Simulation summary

At the B1WC level, Ca2AlNbO6 in Fm-3m shows a volume of 11.1 A^3/atom. In the lab, unstrained CdIn2O4 (Fd-3m) shows a volume of 13.75 Å³/atom (diffraction). According to vdW-DF-cx, spinel CdIn2O4 in Fd-3m (+2% biaxial strain in the (110) plane) has a volume of 14.6 A^3/atom.